1. V-W compound VW (Fd-3m, no. 227): DFT-r2SCAN lowest optical phonon at the zone centre (negative if imaginary) 192.0 cm⁻¹
2. PbSnSeS (Pmm2, no. 25), +1% biaxial strain in the (100) plane: DFT-r2SCAN energy relative to the unstrained cell 1.397 meV/atom, mean in-plane stress, positive in tension 0.808 GPa
3. K2MgH3F (Immm, no. 71), +2% biaxial strain in the (001) plane: r²SCAN+D3(BJ) lowest optical phonon at the zone centre (negative if imaginary) 112.5 cm⁻¹, mean electronic relative permittivity 2.615, long-wavelength refractive index (mean over directions) 1.617
4. rhombohedral LaGaO3: DFT-HSE06 theoretical smallest direct gap 5.574 eV; vs measured: LaGaO3 (Pnma): band gap 4.4 eV
5. AuCu3Zn4 (P4/mmm), +3% shear strain between [100] and [001]: DFT-r2SCAN mean distance to the nearest neighbour 2.557 Å, shortest distance from Zn to its first shell of neighbours 2.522 Å, longest distance from Zn to its first shell of neighbours 3.342 Å
6. SnSb2Te4 (R-3m, no. 166), +2.4% biaxial strain in the (0001) plane: r²SCAN+rVV10 lowest optical phonon at the zone centre (negative if imaginary) 20.19 cm⁻¹
7. magnesium vanadium oxide (Mg3V2O8) (Cmce, no. 64), -1% biaxial strain in the (001) plane: DFT-PBEsol theoretical smallest direct gap 3.400 eV; vs measured: unstrained Mg3V2O8 (Cmce): optical gap 3.85 eV (fundamental absorption boundary, optical absorption)
8. Sr2SSe (R-3m): rSCAN (remark: doubtful: it includes the strain energy of another functional's geometry) energy relative to the P4/mmm structure -8.29 meV/atom
9. Ti2N2O (Cmc21, no. 36): DFT-PBEsol elastic Debye temperature 415.0 K
10. PbMgSSe (P-4m2, no. 115): DFT-r2SCAN hole mass (harmonic mean over directions) 0.527 m_e
11. Pd3Ag (Pm-3m), -1.5% biaxial strain in the (001) plane: EAM (force field) lowest optical phonon at the zone centre (negative if imaginary) 121.0 cm⁻¹
12. lanthanum cobalt boride (LaCo2B2) (I4/mmm, no. 139): DFT-PBEsol volume 12.8 Å³/atom
13. Al3SbTe2 (C2/m, no. 12): DFT-HSE06 theoretical band gap 0.00 eV
14. Sr2AuO2I (R-3m, no. 166): MACE-MPA-0 (machine-learned potential) lowest optical phonon at the zone centre (negative if imaginary) 43.03 cm⁻¹
15. Cs2SnBr4I2 (I4/mmm, no. 139): r²SCAN+D3(BJ)-ATM+SOC volume 38.8 Å³/atom
16. lanthanum ruthenium indium carbide (LaRu2In2C) (P4/mmm, no. 123): r²SCAN+SOC volume 18.4 Å³/atom
17. lead mercury sulfide (PbHg3S4) (I-42m, no. 121): DFT (LDA) theoretical smallest direct gap 1.294 eV
18. Mn-Pb compound Mn3Pb (P63/mmc, no. 194): DFT-PBEsol (remark: doubtful) net moment 1.19 μB/atom
19. In3AlSb2As2 (R3m, no. 160), -2.4% biaxial strain in the (0001) plane: DFT-r2SCAN (remark: without LO-TO splitting) top optical phonon 351 cm-1
20. silver gallium selenide (AgGaSe2) (P-4m2, no. 115), +2.4% uniaxial strain along [110]: WC energy relative to the unstrained cell 1.240 meV/atom, uniaxial stress, positive in tension 0.709 GPa
21. C40 CrSi2 (P6222), -3.6% uniaxial strain along [0001], other dimensions held: DFT-HSE06 theoretical band gap 1.20 eV; vs measured: unstrained CrSi2 (C40 hexagonal, P6222): band gap 0.35 eV (indirect)
22. niobium aluminum antimonide (Nb2AlSb3) (P-4m2, no. 115): optB88-vdW volume 20.9 Å³/atom
23. ReSSe (F-43m): LAK volume 19.7 Å³/atom
24. cesium bismuth sulfide (CsBiS2) (R3m, no. 160): DFT-PBEsol energy of formation -0.81 eV/atom